formula & symmetry & system & functional & remark & result & experiment \\
\hline
ZrTiTaN3 & P3m1 & V substituting for Ta, 1 in 4 & DFT (LDA) & - & average DOS within approximately ±0.4 eV of the Fermi level 0.414 states/eV per atom; net spin magnetic moment per cell 0.002 μ_B; highest spin moment of any atom 0.001 μ_B & - \\
trigonal SnPdAuIn & P3m1 & (11-20) face, 8.4 Å film & PET-MAD-S 1.6 (machine-learned potential) & - & E_surf 0.9 J m⁻² & - \\
triclinic ordered Ga2Te0.5S1.5Se & P1 & - & MACE-MPA-0 (machine-learned potential) & - & G_VRH 19.32 GPa; VRH-averaged elastic modulus E 48.01 GPa; highest Gamma-point phonon wavenumber of the calculated cell 311.1 cm^-1; mixing enthalpy with respect to Cc Ga2S2Se and Cc Ga2Te2Se 31.06 meV/atom; Poisson's ratio (Hill) 0.243; longitudinal wave speed c_L in a polycrystal 3.660 km s⁻¹ & - \\
trigonal Hf3S5Se & P3m1 & Sc incorporated on the Hf sublattice (Sc_Hf) (site 3 of 3), 1 in 12 & DFT-PBEsol & doubtful & computed width of the largest electronic gap close to E_F 0.436 eV & undoped Hf3S5Se (alloy, P-3m1): band gap = 1.73 eV (300 K, optical absorption edge) \\
cubic Ti4C3N & Pm-3m & - & r²SCAN+rVV10 & - & bulk modulus B 278 GPa & - \\
rhombohedral GaIn2ScO6 & R3 & Sr incorporated on the Sc sublattice (Sr_Sc), 1 in 4 & DFT-PBE & - & a-axis lattice constant 5.453 Å; lattice parameter c 14.47 Å; average bond length at the dopant site (6 nearest neighbors) 2.446 Å; relative change in mean atomic volume 2.360 % & - \\
orthorhombic hafnium oxide (HfO2) & Pca21 & (1 0 0) face, 10.5 Å film & DFT-PBEsol & - & E_surf 2.9 J m⁻² & - \\
CoNiAl2 & I4/mmm & (100) surface, 6.1 Å film & DFT-PBE & - & average nearest-neighbour interatomic distance 2.452 Å; film thickness measured between the outermost atomic centers 4.323 Å; shortest interatomic contact 2.402 Å & - \\
trigonal platinum ditelluride (PtTe2) & P-3m1 & (10-10) face, 10.5 Å film & DFT-PBE & - & WF 4.9 eV & PtTe2 (1T, P-3m1): work function = 4.65 eV (single crystal, (001) face, ultraviolet photoelectron spectroscopy) \\
monoclinic Sn3SSe5 & Cm & 2D sheet, 2 layers & r²SCAN+D3(BJ) & - & average nearest-neighbour interatomic distance 2.665 Å; thickness between the outermost atoms 9.402 Å; average interlayer spacing 6.212 Å & - \\
Al2AsSb & P-4m2 & - & DFT-PBEsol & - & a-axis lattice constant 4.188 Å; lattice parameter c 5.931 Å; ρ_calc 4.002 g/cm3; average nearest-neighbour interatomic distance 2.534 Å; average distance between As and its 4 nearest neighbours 2.501 Å & - \\
HfSnS2Se2 & Pm & sheet, 2 layers & r²SCAN+rVV10 & doubtful & WF 6.1 eV & - \\
6R-tantalum disulfide & - & - & DFT-r2SCAN & - & average DOS within approximately ±0.4 eV of the Fermi level 0.511 states/eV per atom & - \\
orthorhombic antimony telluride (Sb2Te3) & Pnma & 2D sheet, 2 layers & PBE0@PBE & - & computed E_gap 1.4 eV & bulk Sb2Te3 (R-3m): band gap = 0.3 eV (300 K) \\
GeAsSe & Pnna & sheet, 3 layers & PBEsol+D3(BJ) & - & CBM depth below vacuum 3.7 eV & - \\
TaVNb2O10 & Cm & - & DFT-r2SCAN & doubtful & electron band mass 0.64 m₀ & - \\
B2 PdMg & - & - & DFT-PBE & - & V/N 16 Å3/atom & volume = 15.78 Å³/atom (diffraction) \\
tetragonal Re2AuAgO8 & I-4 & - & DFT-PBEsol & - & formation energy per atom -1.1 eV atom⁻¹ & - \\
monoclinic ordered Sn0.5Ge0.5O2 & P21/c & (0 0 1) face, 9.9 Å film & HSE06@PBE & - & computed E_gap 2.0 eV & - \\
hexagonal Sc2Y2Si3 & P-6m2 & (11-20) face, 7.1 Å film & DFT-PBEsol & - & WF 3.8 eV & - \\
ordered In0.5Al0.5Se & - & 2D sheet & DFT-r2SCAN & doubtful & VBM depth below vacuum 6.5 eV & - \\
orthorhombic ordered Zr0.5Ti0.5N & Pmmn & neutral Ti vacancy (V_Ti), 32-atom cell & DFT-PBE & - & mean outward NN displacement Δr around the defect 0.074 Å; largest displacement magnitude among host-lattice atoms 0.100 Å & - \\
orthorhombic NiCoSi2 & Pmc21 & (0 1 0) face, 11.5 Å film & DFT-PBEsol & - & average DOS within approximately ±0.2 eV of the Fermi level 0.492 states/eV per atom & - \\
ordered AlSe0.5S0.5 & - & 2D sheet & DFT-r2SCAN & - & VBM depth below vacuum 6.3 eV & - \\